1. schreibersite (Fe3P): AM05 cell parameter a 8.875 Å, c lattice constant 4.311 Å [observed: a = 9.102, c = 4.459 Å (295 K, powder X-ray diffraction)]